DFT results

| crystal | symmetry | theory | result | measured |
|---|---|---|---|---|
| K2Hf2As2O | I4/mmm | DFT (r2SCAN) | calculated density 6.11 g cm⁻³; decomposition energy (negative if stable) 31 meV/atom; crystal binding energy relative to isolated atoms 4.70 eV/atom; DOS at the Fermi level 0.48 per eV per atom | - |
| HfRe2B | Pnma | DFT (r2SCAN) | magnetic moment 0.00 μB/atom | - |
| PaMnSi3 | I4mm | DFT (r2SCAN) | calculated density 7.72 g cm⁻³; decomposition energy (negative if stable) 57 meV/atom; crystal binding energy relative to isolated atoms 5.11 eV/atom; DOS at the Fermi level 0.48 per eV per atom | - |
| NaSiO2(OH) | P21 | hybrid DFT (HSE06) | theoretical electronic band gap 6.37 eV | - |
| Si5P4 | I-4 | DFT (r2SCAN) | E_form -0.12 eV/atom | - |
| La2FeGaO6 | Amm2 | DFT (r2SCAN) | theoretical direct gap E_g^dir 1.22 eV | - |
| AgCuS (copper silver sulfide) | P-1 | the learned potential PET-MAD, at its own relaxed structure and not DFT's | atomic volume predicted by a machine-learning interatomic potential 16.77 Å³/atom; energy of formation ΔE_f from a machine-learned interatomic potential -0.060 eV/atom; ΔE above competing phases (ML potential) 123 meV/atom | AgCuS (Pmc21): volume 17.63 Å³/atom (120 K, diffraction) |
| Mn2BrCl3 | P21 | a study of an altermagnet's splitting in HSE06 (with r2SCAN+U's k-mesh correction) | average altermagnetic splitting ⟨ΔE⟩ from HSE06 0.080 eV | - |
| Y2Th2GeTe5 | P2/m | r2SCAN+rVV10 | cell volume per atom 34.6 Å³/atom | - |
| Li2B4O7 (dilithium tetraborate) | I41cd | DFT (r2SCAN) | E_form -2.59 eV/atom | formation enthalpy -3377 kJ/mol (tetragonal) |
| Rb2LiFeCl6 | P4/mbm | r2SCAN+U+rVV10 | energy of the lowest non-ferromagnetic order relative to the ferromagnetic state -119 meV per magnetic atom | - |
| LuMgRhSn | F-43m | DFT (r2SCAN) | calculated density 9.36 g cm⁻³; decomposition energy (negative if stable) 133 meV/atom; crystal binding energy relative to isolated atoms 4.26 eV/atom | - |